compound	space group	case	functional	remark	result	experiment
Cu2Ga2SeS3	C2	-	r2SCAN meta-GGA	-	lattice thermal conductivity along a at 300 K by the Boltzmann equation in r2SCAN 9.32 W/(m K); lattice thermal conductivity along b at 300 K by the Boltzmann equation in r2SCAN 8.37 W/(m K); lattice thermal conductivity along c at 300 K by the Boltzmann equation in r2SCAN 9.28 W/(m K); free path beyond which half of the heat is carried at 300 K by the Boltzmann equation in r2SCAN 181.1 nm; mean lattice thermal conductivity with one isotope of each element at 300 K by the Boltzmann equation in r2SCAN 9.15 W/(m K); share of the heat-carrying phonons' scattering that is by four-phonon collisions at 300 K by the Boltzmann equation in r2SCAN 11.8 %	-
Cs₃Mo₂Br₉	P6₃/mmc	-	r2SCAN+U+rVV10	-	volume 34 Å³ per atom	volume 33.06 Å³/atom (diffraction)
NaV2O4	Pmmn	-	r2SCAN+U	-	shear modulus 43 GPa; Young's modulus 110 GPa	-
NiTaO₃	P-1	-	r2SCAN+U	-	largest atomic moment 1.65 μB; magnetisation 0.00 T; lead of parallel spins over the best other order -15 meV per magnetic atom	-
ordered Mg₀.₇₅Zn₀.₂₅S	P-43m	-	DD-RSH-CAM with spin-orbit coupling	-	theoretical band gap 5.1 eV	-
Ti₂Si	I4/mcm	-	r2SCAN meta-GGA	-	phonon-limited resistivity at 300 K along the best direction in r2SCAN, with any correction for spin-orbit coupling 17.10 μΩ cm	-
CuGaTeS	I2₁2₁2₁	temperature: 300	r2SCAN meta-GGA	-	lattice thermal conductivity in its best direction at 300 K by the Boltzmann equation in r2SCAN 5.75 W/(m K); mean lattice thermal conductivity with one isotope of each element at 300 K by the Boltzmann equation in r2SCAN 5.54 W/(m K); share of the heat-carrying phonons' scattering that is by four-phonon collisions at 300 K by the Boltzmann equation in r2SCAN 12.8 %; free path beyond which half of the heat is carried at 300 K by the Boltzmann equation in r2SCAN 106.1 nm; lattice thermal conductivity along a at 300 K by the Boltzmann equation in r2SCAN 5.75 W/(m K); lattice thermal conductivity along b at 300 K by the Boltzmann equation in r2SCAN 5.39 W/(m K)	-
rhombohedral LaGaO3	R-3c	carriers: electrons	HSE06 hybrid DFT	-	electron mass in HSE06, in the lightest direction 0.37 mₑ; electron mass in HSE06, in the heaviest direction 0.57 mₑ; assured density-of-states mass of the electrons in HSE06 0.49 mₑ; complexity factor of the electrons in HSE06 1; assured complexity factor of the electrons in HSE06 1; least vertical distance from the electrons' band to the next, near its edge, in HSE06 0.57 eV	-
La₄O₄TeS₂	Amm2	-	r2SCAN meta-GGA	-	bulk modulus 80 GPa	-
Cu₃ScSe₃	R-3	-	r2SCAN meta-GGA	without LO-TO splitting	highest zone-center phonon 219 cm⁻¹	-
Co2TiGe	Fm-3m	-	r2SCAN meta-GGA	-	magnetic moment 0.5 μB per atom	saturation moment per atom 0.485 μB (L2_1 Heusler, 5 K, SQUID magnetometry)
gamma-magnesium orthogermanate	-	no spin	r2SCAN meta-GGA	-	bulk modulus 177 GPa	Mg2GeO4 (spinel, Fd-3m): bulk modulus 179 GPa (single crystal, 298 K, adiabatic)
beta-InSe	P63/mmc	-	the RPA on parting layers (on PBEsol's orbitals, with optB86b-vdW's spacing and relaxation)	-	exfoliation energy by the RPA 14.3 meV/Å²	-
Cu₂ZrTe₃	C2/m	-	r2SCAN+rVV10	-	width of the hyperbolic range of photon energy 0.00 eV; chroma C* 2; lightness L* 70; redness a* 0.00; yellowness b* 2; share of sunlight that a flat surface absorbs 61 %	-
rhombohedral graphite (C)	R-3m	-	r2SCAN+rVV10	-	density 2.28 g/cm³; energy above competing phases 0 meV/atom; cohesive energy 7.71 eV/atom; states at Fermi level 0.00 per eV per atom	C (diamond, Fd-3m): cohesive energy 712.3 kJ/mol, or 7.382 eV per atom; C (phase not stated): density 3.51 g/cm³
chalcopyrite lithium aluminum telluride	-	(110) slab	r2SCAN+rVV10	-	ionization energy 6.0 eV	-
Sc2(SeO3)2(SeO4)	P21/c	-	r2SCAN+rVV10	-	electrons' distance to the next band at their edge 0.05 eV; holes' least distance to the next band, among the states near their edge 0.00 eV; hole mass in the lightest direction 2.71 mₑ; hole mass in the heaviest direction 32.45 mₑ; distance from the holes' edge to the other spin's 0.00 eV; holes' distance to the next band at their edge 0.03 eV	-
Bi2Fe4O9	Pbam	-	r2SCAN+U	-	lead of the lowest order, collinear or not, over parallel spins 197 meV per magnetic atom	-
Mo₂CoBe₃	P6₃/mmc	-	r2SCAN meta-GGA	-	volume 11 Å³ per atom	-
Hf₂AlN MAX phase	-	-	r2SCAN meta-GGA	-	magnetic moment 0.0 μB per atom	-
CaZnO₂	Pnma	-	Boltzmann equation in r2SCAN	-	share of the lattice thermal conductivity that is tunnelling between modes at 300 K by the Boltzmann equation in r2SCAN 14.37 %; ratio of the best direction's lattice thermal conductivity to the worst's at 300 K by the Boltzmann equation in r2SCAN 2.04; lattice thermal conductivity in r2SCAN at 300 K in the worst direction 2.60 W/(m K); mean width of the phonons, as a share of their frequency, at 300 K by the Boltzmann equation in r2SCAN 3.87 %; mean lattice thermal conductivity at 300 K by the Boltzmann equation in r2SCAN 3.59 W/(m K)	-
HoFeC₂	Amm2	gap: HSE06, wavelength: 193, period: 100, width: 30, height: 150	Meep, on PBEsol	-	wire-grid extinction ratio at 193 nm 25.3 dB; wire-grid transmittance at 193 nm 28 %	-
Zn₄O₃Te	I-42m	-	an optimally tuned hybrid with spin-orbit coupling	-	theoretical band gap 1.8 eV	-
BaNi4O8	R-3m	-	Meep, on r2SCAN+U with the gap of HSE06	-	wire-grid extinction ratio at 193 nm 10.7 dB; wire-grid transmittance at 193 nm 25 %	-